DFT results

At the HSE06+D3 level, monoclinic titanium nitrate (Ti(NO₃)₄) (P2₁/c, #14) shows a heat of formation of -0.71 eV per atom.
According to r2SCAN+rVV10, tetragonal La₂PbHO (I-4m2, #119) has a heat of formation of -1.83 eV per atom.
According to DFT (r2SCAN), tetragonal lanthanum copper oxysulfide (LaCuOS) (P4/nmm, #129) has a heat of formation of -2.28 eV per atom.
At the r2SCAN+U level, monoclinic hafnium titanate (HfTiO₄) (P2/c, #13) (spin-restricted) shows a heat of formation of -3.58 eV per atom. In experiments on HfTiO4 (orthorhombic alpha-PbO2 type, disordered, Pbcn), the formation enthalpy is -2034 kJ/mol (powder, 298 K, oxide-melt solution calorimetry with tabulated oxide enthalpies).
According to r2SCAN+rVV10, monoclinic SVPO (Ag₂VO₂(PO₄)) (C2/m, #12) has a heat of formation of -1.86 eV per atom.
According to DFT (r2SCAN), tetragonal ZrNbCu (P4/nmm, #129) has a heat of formation of -0.07 eV per atom.
According to DFT (r2SCAN), tetragonal CuZn₂AlSe₄ (I-42m, #121) has a heat of formation of -0.80 eV per atom.
According to DFT (r2SCAN), orthorhombic Sr₂Pd₄Tl₃ (Cmce, #64) has a heat of formation of -0.49 eV per atom.
According to r2SCAN+U, Cr3Ta8O24 (P2/m) has a heat of formation of -2.99 eV per atom.
At the DFT (r2SCAN) level, orthorhombic Sc₂Co₃Si₅ (Ibam, #72) shows a heat of formation of -0.67 eV per atom.
At the DFT (r2SCAN) level, Ag3Sn2Ge3P6 (I-43m) shows a heat of formation of -0.07 eV per atom.
According to r2SCAN+rVV10, NiAs-type beryllium selenide has a heat of formation of -0.40 eV per atom.